| compound | symmetry | system | theory | result | expt. |
|---|---|---|---|---|---|
| ordered In0.75Ga0.25P | Cm, No. 8 | - | DFT (PBEsol) | lattice parameter along the a axis 7.062 angstrom; b 4.082 angstrom; c-axis lattice parameter 13.56 angstrom; calculated density 4.642 g/cc; ⟨d_NN⟩ 2.470 angstrom; average bond length from Ga to its 4 closest atoms 2.430 angstrom | - |
| ordered PtGe0.125Si0.875 | Pm, No. 6 | - | DFT (PBEsol) | lattice parameter along the a axis 5.608 angstrom; b 7.239 angstrom; c-axis lattice parameter 5.934 angstrom; calculated density 12.62 g/cc; ⟨d_NN⟩ 2.426 angstrom; cell angle beta (conventional cell) 90.09 degrees | - |
| Si3CGe2 | Cm, No. 8 | B-for-C substitution (site 2 of 2), 8.33% B | DFT (PBEsol) | lattice parameter along the a axis 12.16 angstrom; b 3.592 angstrom; c-axis lattice parameter 10.37 angstrom; average of the 4 shortest interatomic distances from the doping site 2.068 angstrom; lattice volume change on a per-atom basis 0.352 % | - |
| ordered NbAs0.5P0.5 | Imm2, No. 44 | C-for-As substitution, 1 in 9 | DFT (PBE) | lattice parameter along the a axis 3.373 angstrom; b 3.396 angstrom; c-axis lattice parameter 11.55 angstrom; average of the 6 shortest interatomic distances from the doping site 2.425 angstrom; lattice volume change on a per-atom basis -1.903 % | - |
| α-Cr2O3 | - | P-for-O substitution, 1 in 24 | DFT (PBEsol) | lattice parameter along the a axis 4.890 angstrom; c-axis lattice parameter 13.85 angstrom; average of the 4 shortest interatomic distances from the doping site 2.170 angstrom; lattice volume change on a per-atom basis 2.497 % | - |
| Mg2Cd4S5Se | P3m1, No. 156 | In-for-Mg substitution (next to 1 S and 3 Se), 1 in 6 | DFT (PBE) | lattice parameter along the a axis 4.197 angstrom; c-axis lattice parameter 20.54 angstrom; average of the 4 shortest interatomic distances from the doping site 2.717 angstrom; lattice volume change on a per-atom basis 1.657 % | - |
| B2SbAs | R3m | Ge substituting for B (next to 3 As and 1 Sb), 1 in 16 | DFT (r2SCAN) | lattice parameter along the a axis 3.608 angstrom; c-axis lattice parameter 35.10 angstrom; average of the 4 shortest interatomic distances from the doping site 2.442 angstrom; lattice volume change on a per-atom basis 3.385 % | - |
| cubic BaSnO3 | Pm-3m | - | DFT-LDA | lattice parameter along the a axis 4.089 angstrom | a = 4.116 Å (cubic perovskite) |